Calculations on HfSi3C2Ge2 (P3m1) with GGA-PBEsol yield a density of states within about 0.2 eV of the Fermi level of 0.346 states/eV per atom.
Calculations on TaGaSr2O6 (I4/m, no. 87) ((001) plane strained biaxially by +1%) with GGA-PBE yield a strain normal to the (001) plane of -0.860 %.
Calculations on cubic OsK2Br6 (+1% uniaxial deformation along [001]) with GGA-PBEsol yield a net moment of 0.22 μB/atom.
Calculations on LiAu2 (P-3m1) (+3.6% biaxial strain in the (0001) plane) with GGA-PBEsol (remark: without LO-TO splitting) yield a top optical phonon of 398 cm-1.
Calculations on Ru2YSi2 (I4/mmm, no. 139) with PET-OMat-S (machine-learned potential) yield a volume of 16.7 Å³/atom.
With PET-OMAD-S+D3(BJ) (machine-learned potential), we obtain for ordered Al0.5In0.5N (R-3m, no. 166) a volume of 10.1 Å³/atom.
Calculations on α-Ge3N4 (external pressure of 4 GPa) with PET-MAD-S 1.6 (machine-learned potential) yield a lowest optical phonon at the zone centre (negative if imaginary) of 114.9 cm⁻¹.
With PET-OMat-S (machine-learned potential), we obtain for InNiSi (I4mm, no. 107) (remark: doubtful: it includes the strain energy of another functional's geometry) an energy of formation of 0.04 eV/atom.
With mBJ, we obtain for MgCdZn4O6 (P2/m) (+1.6% biaxial strain in the (001) plane) (remark: doubtful) a hole mass (harmonic mean over directions) of 0.903 m_e.
Calculations on IrMoSi (F-43m, no. 216) with optB88-vdW yield a volume of 16.9 Å³/atom.
Calculations on InSe (Pnnm) (on the lattice of InS) with GGA-PBEsol (remark: doubtful: the gap is so narrow that the bands may be crossed or inverted) yield a calculated band gap of 0.02 eV. As measured, unstrained InSe (phase not stated) has a band gap of 1.25 eV.
With LDA, we obtain for SiGe3 (P3m1) a volume of 21.6 Å³/atom.
With PET-OMat-S (machine-learned potential), we obtain for Ba2SrPbHf4O12 (I4/mmm) (-2.4% uniaxial strain along [100]) a volume of 14.4 Å³/atom.
With PBE+D3(BJ), we obtain for AlAsS2Se2 (P-4, no. 81) (-2% uniaxial deformation along [110]) a volume of 26.0 Å³/atom.
Calculations on B2CSe (P3m1, no. 156) (with the lattice vectors of B2CS) with rev-vdW-DF2 (remark: without LO-TO splitting) yield a top optical phonon of 986 cm-1.
Calculations on 4H-Ge ((0001) plane strained biaxially by -1%) with PET-OMAD-S (machine-learned potential) yield a lowest optical phonon at the zone centre (negative if imaginary) of 47.84 cm⁻¹.
Calculations on TiSSe (P21/m) with PBE+D3(BJ) yield a density of states within about 0.2 eV of the Fermi level of 0.246 states/eV per atom.
With PBE+D3(BJ), we obtain for ZnTe (F-43m) (remark: without LO-TO splitting) a top optical phonon of 183 cm-1. As measured, it has a highest zone-centre phonon of 177 cm⁻¹ (zinc blende, single crystal, 300 K, off-resonance Raman).
Calculations on ordered Cd0.5Zn0.5Se0.5Te0.5 (Pmm2, no. 25) with PBE+D3 (remark: doubtful: it includes the strain energy of another functional's geometry) yield an energy of formation of -0.51 eV/atom.
With r²SCAN, we obtain for GaY5N6 (P-6m2, no. 187) a calculated smallest direct gap of 1.375 eV.
With r²SCAN, we obtain for HgP2 (P21/c, no. 14) an energy of formation of 0.02 eV/atom.
With GGA-PBE, we obtain for AlCoBi2O6 (P4/mmm, no. 123) an energy of formation of -1.46 eV/atom.
Calculations on Mo3TiN4 (P-6m2, no. 187) with GGA-PBEsol yield an elastic constant C33 of 752.1 GPa and an elastic constant C44 of 243.6 GPa.
With GGA-PBE, we obtain for MoIn6O12 (R-3, no. 148) (remark: doubtful: it includes the strain energy of another functional's geometry) an energy of formation of -1.60 eV/atom.